According to LDA, ZrTiN₂ (C2/m, monoclinic) (atomic ordering with R3̄m symmetry) has a density of states within about 0.4 eV of the Fermi energy of 0.364 states/eV per atom and an energy relative to the ordered C2/m structure of -3.225 meV per atom.

At the MACE-MPA-0 (machine-learned potential) level, Ti3CN2 (P-3m1) (+1.6% biaxial strain in the (0001) plane) shows a cell volume per atom of 10.0 Å^3/atom.

Experimentally, unstrained LaAsTe (Pnma) has a volume of 28.05 Å³/atom (153 K, diffraction). According to PET-OMat-S (machine-learned potential), LaAsTe (Pnma) (+1.2% biaxial strain in the (001) plane) has a cell volume per atom of 29.4 Å^3/atom.

According to GGA-PBE, TiMoN₂ (P6̄m2, hexagonal) (remark: without LO-TO splitting) has a maximum zone-center phonon frequency (no LO-TO splitting) of 588 cm-1.